As2Mg2PSbSi2 (C2, monoclinic), -3% biaxial strain in the (001) plane
functional: DFT (LDA)
V/N: 23.1 Å³ per atom

ZnRh2Ga (Fm-3m)
functional: AM05
remark: without LO-TO splitting
ω_max(Γ): 227 cm⁻¹

AuTiZr2 (P4/mmm, tetragonal)
functional: r2SCAN+rVV10
density of electronic states g(E) within roughly 0.2 eV on either side of the Fermi level: 0.844 states/eV per atom
mean magnitude of the group velocity on the Fermi surface: 2.620 10⁵ m/s

Ga2Al5P4Bi3 (R3m)
functional: DFT-PBEsol
bulk modulus B0: 59 GPa

cubic NbO6Pb2Sc
functional: DFT-PBEsol
calculated VBM–CBM gap: 2.52 eV
experiment: NbO6Pb2Sc (alloy, Pm-3m): band gap 3.2 eV (optical absorption edge)

O8SnZr3 (I-42m, tetragonal)
functional: DFT-PBEsol
static k value: 62.6

BrCoI3Zn (P1, triclinic)
functional: r2SCAN+D3(BJ)
maximum site-projected spin moment: 2.482 μ_B

PtV5 (Cmmm, orthorhombic)
functional: DFT-HSE06
V/N: 13.2 Å³ per atom

In3V2 (C2/m, monoclinic)
functional: DFT-PBEsol
bulk modulus B0: 93 GPa

CoSiY (P4/nmm, tetragonal)
functional: optPBE-vdW
V/N: 17.6 Å³ per atom

MgSb2Sr2 (Cmc21, orthorhombic), -0.8% uniaxial strain along [001]
functional: DFT-HSE06
calculated VBM–CBM gap: 1.40 eV

BaCd2MgPd2 (P-3m1, trigonal)
functional: r2SCAN-L
V/N: 24.5 Å³ per atom

AsLaSb (P-6m2, hexagonal)
functional: HSEsol
remark: doubtful
mean magnitude of the group velocity on the Fermi surface: 8.308 10⁵ m/s

CuNiTa (P63/mmc, hexagonal), on the lattice of TaIrNi
functional: DFT-r2SCAN
mean nearest-neighbour distance: 2.528 Å
average Cu-site bond length (14 nearest neighbors): 2.778 Å

GaInS2 (Cm, monoclinic)
functional: PET-OMAD-S+D3(BJ) (machine-learned potential)
remark: doubtful: it relaxed to a cell whose proportions differ from the given one's by over 8%
wavenumber of the lowest-lying optical phonon at the Brillouin zone centre (negative if imaginary): 68.72 cm⁻¹

Ga2O3 (R3m, rhombohedral)
functional: SCAN
V/N: 10.2 Å³ per atom
experiment: Ga2O3 (C2/m): volume 10.44 Å³/atom (273 K, diffraction)

HgO6Ti2Zn (R3, rhombohedral), +2.4% uniaxial strain along [0001]
functional: SCAN+rVV10
calculated VBM–CBM gap: 2.68 eV

Heusler Co2FeGa
functional: DFT-HSE06
formation enthalpy: -0.32 eV atom⁻¹
experiment: formation enthalpy -103.2 kJ/mol (powder, 298 K, high-temperature direct synthesis calorimetry)

AsBiCa2Cu2 (P-6m2, hexagonal)
functional: DFT-r2SCAN
density of electronic states g(E) within roughly 0.2 eV on either side of the Fermi level: 0.142 states/eV per atom

Al2Ti3Zn (P4/mmm, tetragonal)
functional: HSE12
wavenumber of the lowest-lying optical phonon at the Brillouin zone centre (negative if imaginary): 120.5 cm⁻¹

MgMn6Se5Te2 (R3m, rhombohedral)
functional: DFT-PBEsol
remark: not the ground state
magnetization M: 2.11 μB per atom

Sn2PtS3Se3 (P3m1)
functional: PET-OMat-S+D3(BJ) (machine-learned potential)
Hill-averaged shear modulus GH: 24.72 GPa
VRH Young's modulus: 62.67 GPa
c11: 133.8 GPa
c12: 41.91 GPa
c13: 25.22 GPa
c33: 37.48 GPa

AlI4Li (I-4, tetragonal), -1.5% biaxial strain in the (100) plane, other dimensions held
functional: r2SCAN+D3(BJ)-ATM
elastic strain energy: 1.334 meV atom⁻¹
average of the two in-plane principal stresses (tension taken as positive): -0.381 GPa

AgCu (Pmma, orthorhombic)
functional: PBEsol+D3(BJ)
calculated VBM–CBM gap: 0.00 eV

Hf2SnSe6 (P-3m1)
functional: PET-MAD-S 1.6+D3(BJ) (machine-learned potential)
V/N: 25.6 Å³ per atom

IrNb (P4/mmm, tetragonal)
functional: PBEsol+SOC
V/N: 15.6 Å³ per atom
experiment: volume 15.67 Å³/atom (diffraction)

AlGaPSb (I212121, orthorhombic)
functional: DFT-HSE06
calculated minimum direct band gap: 1.117 eV

CoNiCuSn2 (P3m1)
functional: DFT-r2SCAN
V/N: 15.5 Å³ per atom

Na3O4V (P-43m, cubic)
functional: DFT-HSE06
calculated VBM–CBM gap: 5.57 eV

PdPtW (Cmcm, orthorhombic), +3.6% biaxial strain in the (100) plane, other dimensions held
functional: DFT-r2SCAN
mean nearest-neighbour distance: 2.741 Å
shortest W–neighbor distance in the first coordination shell: 2.741 Å
maximum distance from W to its first-shell neighbors: 2.856 Å

AlAu3Ga2Se6 (C2/m, monoclinic)
functional: DFT-PBEsol
V/N: 23.1 Å³ per atom

Ge9Si (I-4m2, tetragonal), +1.6% uniaxial strain along [110], other dimensions held
functional: PET-OMAD-S (machine-learned potential)
remark: without LO-TO splitting
ω_max(Γ): 372 cm⁻¹